Calculations on rutile hafnium(IV) oxide with PET-OMat-S+D3(BJ) (machine-learned potential) yield a V/N of 12.5 A^3/atom. Experimentally, HfO2 (P21/c) has a volume of 11.53 Å³/atom (diffraction).

Calculations on orthorhombic CoPt₆Fe₅ (Cmmm, no. 65) (under 7.5 GPa pressure) with DFT (PBEsol) yield a lattice parameter along the a axis of 3.757 Å, a b of 11.27 Å, a lattice constant c of 7.341 Å, a ρ of 16.12 g/cm^3, a mean nearest-neighbour (NN) spacing of 2.613 Å and a minimum first-shell coordination distance d_min of Co of 2.614 Å.

With G0W0+BSE, we obtain for cubic lead(II) zirconate (remark: doubtful: the result may have an error that comes from the set-up or the analysis) a reflectance at 589 nm of 24.44 % and a refractive index at 589 nm of 2.955. In the lab, PbZrO3 (Pbam) shows a refractive index of 2.2 (at 589 nm, greatest principal value).

With SevenNet-l3i5 (machine-learned potential), we obtain for monoclinic LuHfZr₂N₄ (P2/m, no. 10) an incompressibility of 242 GPa.

With r2SCAN meta-GGA, we obtain for Pb (Pm-3n) (remark: doubtful: the k-mesh, or the interpolation on it, may be too coarse) a mean density of states in a window of roughly ±0.2 eV centred on E_F of 0.623 states/eV per atom.

With EAM (force field), we obtain for hexagonal Ni₇Ag₂ (P-62m, no. 189) (remark: without LO-TO splitting) an ω_max(Γ) of 275 cm^-1.

With GAM, we obtain for tetragonal Na₂AgBiS₄ (P-42c, no. 112) (ordered, space group P-4, 67% unlike pairs) (remark: doubtful: the gap is so narrow that the bands may be inverted) a hole eff. mass (directional harmonic avg.) of 2.171 mₑ.

With r2SCAN meta-GGA, we obtain for CsCrV2O7 (P2/c) a max. atomic spin moment m_s of 2.840 μB.

Calculations on tetragonal URh₂Ge₂ (I4/mmm, no. 139) (+2.4% [100] uniaxial strain) with r2SCAN meta-GGA yield a mean density of states in a window of roughly ±0.4 eV centred on E_F of 0.796 states/eV per atom, a spin polarization ratio near the Fermi energy of 26.09 %, a max. atomic spin moment m_s of 2.622 μB, a strain energy per atom of -8.545 meV/atom and a σ_uniaxial (tensile > 0) of 3.739 GPa.

Calculations on monoclinic Mn₂CrSe₆ (C2/m, no. 12) with mBEEF (remark: doubtful: it includes the strain energy of another functional's geometry) yield a ΔH_f of -0.52 eV/atom.

With N12, we obtain for InScN2 (P-3m1) (P-3m1 order with 25% unlike pairs) a ΔH_f of -0.65 eV/atom.

With HSE06 hybrid DFT, we obtain for orthorhombic Ga₂SeTe₂ (Imm2, no. 44) a longest Te–X distance (X = first-shell neighbor) of 2.670 Å.

Calculations on orthorhombic Ti₆Co₅Ir (Immm, no. 71) (-1% [010] uniaxial strain) with DFT (PBEsol) yield a theoretical band gap of 0.00 eV.

Calculations on cubic rubidium(I) oxide (Fm-3m, no. 225) (constrained to the K₂O lattice) with rMS-RPBEl yield a theoretical band gap of 2.30 eV.

With r2SCAN meta-GGA, we obtain for hexagonal UCoGa (P-62m, no. 189) (remark: doubtful) a V/N of 16.6 A^3/atom.

Calculations on ZrPtSi (Pnma) (+3.6% uniaxial strain along [100]) with r2SCAN meta-GGA yield a longest Pt–X distance (X = first-shell neighbor) of 2.671 Å and an average transverse strain of -0.978 %.

Calculations on orthorhombic PdSn₃ (Cmce, no. 64) (under biaxial strain of +3% in the (100) plane) with PET-OMat-S (machine-learned potential) yield a V/N of 24.4 A^3/atom. In the lab, unstrained PdSn3 (Cmce) shows a volume of 22.60 Å³/atom (diffraction).

Calculations on rhombohedral Pb₃CdSe₂Te₂ (R-3m, no. 166) (under biaxial strain of -0.75% in the (11-20) plane) with DFT (PBEsol) yield an average electron effective mass of 0.15 mₑ.

With PET-OMat-S (machine-learned potential), we obtain for K3AgH4 (Imm2) (remark: without LO-TO splitting) an ω_max(Γ) of 1347 cm^-1.

With PET-MAD-S 1.6 (machine-learned potential), we obtain for hexagonal ZrPo (P6₃/mmc, no. 194) (+1.5% [1-100] uniaxial strain) a V/N of 26.1 A^3/atom. Experimentally, unstrained ZrPo (P63/mmc) has a volume of 24.30 Å³/atom (diffraction).

Calculations on tetragonal Ti₂CoAl (I4/mmm, no. 139) with EAM (force field) (remark: doubtful: it relaxed to a cell whose proportions differ from the given one's by over 8%) yield a G_H of 33.79 GPa, a VRH Young's modulus of 92.16 GPa, an elastic tensor component C11 of 149.0 GPa, an elastic tensor component C12 of 87.55 GPa, an elastic tensor component C13 of 104.9 GPa and an elastic tensor component C33 of 122.0 GPa.

With evGW0@r2SCAN, we obtain for NiWO4 (P2/c) (spins parallel) a theoretical band gap of 3.39 eV. In experiments on NiWO4 (wolframite, P2/c), the band gap is 2.97 eV.

Calculations on tetragonal SrRu₂Sn₂ (I4/mmm, no. 139) with DFT-LDA yield a wavenumber of the lowest-lying optical phonon at the Brillouin zone centre (negative if imaginary) of 57.72 cm^-1.

Calculations on Hf4Zr4Mo3WIr4 (P-43m) (+1.5% biaxial strain in the (001) plane) with AM05 yield a mean density of states in a window of roughly ±0.4 eV centred on E_F of 0.839 states/eV per atom.

Calculations on monoclinic PNO₂F₆ (C2/m, no. 12) (under biaxial strain of -1% in the (001) plane) with BLYP+D3(BJ) yield a V/N of 11.0 A^3/atom.

Calculations on rhombohedral ordered Mg₀.₂Cd₀.₈S₀.₆Te₀.₄ (R3m, no. 160) (-1.5% [0001] uniaxial strain) with r2SCAN meta-GGA yield a V/N of 28.6 A^3/atom.

With HSE03, we obtain for cubic Pd₃In (Pm-3m, no. 221) a mean density of states in a window of roughly ±0.2 eV centred on E_F of 0.511 states/eV per atom and a Fermi-surface average of v_F of 5.402 10⁵ m/s.

With r2SCAN meta-GGA, we obtain for orthorhombic TaV₂Cr₄Mo (Pmmm, no. 47) a θ_D from elastic constants of 411.3 K.

Calculations on orthorhombic Ca₂HfNb₃Ir₄ (C222, no. 21) (under 2 GPa pressure) with DFT-LDA yield a mean density of states in a window of roughly ±0.2 eV centred on E_F of 0.392 states/eV per atom.

With SG4, we obtain for orthorhombic ordered PbZnS₁.₅Te₀.₅ (Amm2, no. 38) (constrained to the Pb₂Cd₂S₃Te lattice) a hole eff. mass (directional harmonic avg.) of 0.657 mₑ.

With MACE-MPA-0 (machine-learned potential), we obtain for tetragonal Hf₂FePtSb₂ (I-42d, no. 122) a V/N of 20.1 A^3/atom.

Calculations on triclinic C₅H₆N₂O₅ (P-1, no. 2) ((001) plane strained biaxially by +2.4%, remaining dimensions unchanged) with rVV10 yield a hole eff. mass (directional harmonic avg.) of 2.293 mₑ, a strain energy per atom of 1.614 meV/atom and a half-trace of the in-plane stress tensor (compression negative) of 1.106 GPa.